ZrB3 (zirconium boride) in R-3m by r²SCAN → ΔHf -0.4 eV per atom
Tl2AgFeF6 in Fm-3m by r2SCAN+rVV10 → largest atomic magnetic moment 3.97 μ_B, magnetic polarization J 0.00 T, lowest energy among non-FM spin configurations, referenced to FM -12 meV per magnetic atom
U2Mn3FeGe4 in C2 by r²SCAN → largest atomic magnetic moment 3.50 μ_B, magnetic polarization J 0.00 T, abs(P(EF)) 0.0 %, lowest energy among non-FM spin configurations, referenced to FM -72 meV per magnetic atom
Zr5Sn2Te2S10 in Cm by r2SCAN+rVV10 → magnetization M 0.0 μB per atom
Hf6CoSn2 intermetallic in P-62m by r²SCAN → atomic volume 21 Å3/atom
NaCuMn2F8 in P-1 by HSE → Heyd–Scuseria–Ernzerhof (HSE06) energy gap Eg 2.43 eV
Zr3MoCdAl2 intermetallic in Pmmm by r²SCAN → ΔHf -0.3 eV per atom
Dy3Mg6Ge5 (dysprosium magnesium germanide) in R-3m by r²SCAN → ΔHf -0.6 eV per atom
RbNaNi2F6 (rubidium sodium nickel fluoride) in R32 by r2SCAN+rVV10 → calculated density 4.52 g/cm3, E_hull (compound itself excluded from the hull) 39 meV/atom, cohesive energy per atom 4.30 eV per atom
Li7Rh intermetallic in I41/amd by r²SCAN → ΔHf 0.0 eV per atom
Hf2Ir2Sn intermetallic in P-3m1 by GGA-PBE → ΔHf -0.7 eV per atom
CsK2Ag3Sb2 (cesium potassium silver antimonide) in R-3m by HSE → magnetization M 0.0 μB per atom
Hf5Al3C in P63/mcm by r²SCAN → atomic volume 18 Å3/atom
KCuMnTe2 (potassium copper manganese telluride) in P4/nmm by r²SCAN → atomic volume 28 Å3/atom
V3BrCl5 in Cm by r²SCAN → ΔHf -1.6 eV per atom
Li2CoW2O8 (lithium cobalt tungsten oxide) in P-1 by r²SCAN → calculated density 7.00 g/cm3, E_hull (compound itself excluded from the hull) -8 meV/atom, cohesive energy per atom 5.81 eV per atom
CsCrF6 (cesium chromium fluoride) in R-3 by r2SCAN+U (remark: the magnetic order is undecided) → magnetization M 0.1 μB per atom
Hf2Ir2PbBi in P-4m2 by r²SCAN → G-modulus 43 GPa, elastic modulus 118 GPa
zinc phosphorus triselenide in R-3 by r²SCAN → electronic dielectric permittivity εel (r2SCAN meta-GGA) 7.17
Cs2AuTlGe4 in Pmmn by r2SCAN+rVV10 → computed electronic band gap 0.2 eV
BaCoSiO4 in P63 by r2SCAN+U → ΔHf -2.7 eV per atom
La2C6Sb in R-3m by r2SCAN+rVV10 → computed electronic band gap 0.0 eV
MnP2O6 in C2 by GGA-PBE → atomic volume 23 Å3/atom [measured: MnP2O6 (C2/c): volume = 12.59 Å³/atom (diffraction)]
dilithium carbonate in Cmc21 by r2SCAN0 → magnetization M 0.0 μB per atom